First-principles data

With vdW-DF3-opt2, we obtain for NaCaB5O6(OH)6·5H2O [P-1] a calculated Eg^dir of 5.18 eV.
Calculations on romarchite (SnO) with HSE06 hybrid DFT yield a calculated Eg^dir of 2.68 eV. As measured, it has a smallest direct gap of 2.27 eV.
With PBE0, we obtain for Rb3Ta2AsS11 [Cc, no. 9] (on the r2SCAN+rVV10 structure) a calculated Eg^dir of 3.57 eV. Experimentally, it has an optical gap of 2.21 eV (powder, electronic absorption spectroscopy).
Calculations on AsSeI [P21/c, no. 14] (on the r2SCAN+rVV10 structure) with CAM-B3LYP yield a calculated Eg^dir of 4.73 eV.
With HSE06 hybrid DFT, we obtain for foordite SnNb2O6 (on the r2SCAN structure) a calculated Eg^dir of 2.64 eV.
With revPBE+D3, we obtain for cubic Na2S a calculated Eg^dir of 2.87 eV.
Calculations on Ba3Tb2P4S16 [Pbcn, no. 60] with DFT (PBEsol) (remark: 4f levels left out) yield a calculated Eg^dir of 2.25 eV.
Calculations on defect chalcopyrite ZnGa2S4 (on the r2SCAN structure) with G₀W₀@r²SCAN yield a calculated Eg^dir of 3.99 eV.
With HLE17, we obtain for ilmenite-type NiTiO3 (on the r2SCAN+U structure) a calculated Eg^dir of 2.39 eV.
With LAK, we obtain for NdVO4 [I41/amd] (on the r2SCAN structure) (remark: 4f levels left out) a calculated Eg^dir of 3.47 eV. Experimentally, it has a band gap of 3.72 eV (optical absorption).
With PBE+D3, we obtain for monoclinic SmPO4 (remark: 4f levels left out) a calculated Eg^dir of 5.88 eV.
Calculations on GdAlO3 perovskite with optB88-vdW yield a calculated Eg^dir of 3.22 eV. When it is measured, the optical gap is 7.08 eV (host exciton energy).
Calculations on AgBiP2Se6 [R-3] (on the r2SCAN+rVV10 structure) with HSE06 hybrid DFT yield a calculated Eg^dir of 2.06 eV. Experiment gives AgBiP2Se6 (R-3) a smallest direct gap of 1.67 eV (20 K, micro-thermoreflectance).
Calculations on orthorhombic K3SbS4 with HSEsol yield a calculated Eg^dir of 3.43 eV.
With LAK, we obtain for 2H-MoSe2 (on the r2SCAN+rVV10 structure) a calculated Eg^dir of 1.54 eV. As measured, MoSe2 (P63/mmc) has a smallest direct gap of 1.42 eV (bulk).
Calculations on SrB4O7 [Pmn21, no. 31] with r²SCAN+D3 yield a calculated Eg^dir of 8.44 eV.
With HSE06 hybrid DFT, we obtain for Zn3As2 [P42/nmc, no. 137] a calculated Eg^dir of 0.58 eV. Measurements on Zn3As2 (I41/acd) find a band gap of 1.0 eV.
With OFR2, we obtain for orthorhombic SrH2 a calculated Eg^dir of 4.07 eV.
Calculations on orthorhombic BaBr2 [Pnma, no. 62] with B3LYP yield a calculated Eg^dir of 5.94 eV.
Calculations on pyrite-type ZnS2 (on the r2SCAN structure) with HSE06 with spin-orbit coupling yield a calculated Eg^dir of 2.86 eV.
With RPBE, we obtain for Li2SO4·H2O [P21, no. 4] a calculated Eg^dir of 5.54 eV.
With HSE06+D3, we obtain for RuO2 [Pa-3, no. 205] a calculated Eg^dir of 1.43 eV.
Calculations on tetragonal CsAuBr3 perovskite [I4/mmm] with DFT (PBEsol) yield a calculated Eg^dir of 0.41 eV. As measured, it has an optical gap of 1.6 eV (distorted perovskite, optical reflectivity).
With G₀W₀@HSE06, we obtain for TlInP2Se6 [P-1, no. 2] (on the r2SCAN+rVV10 structure) a calculated Eg^dir of 2.80 eV.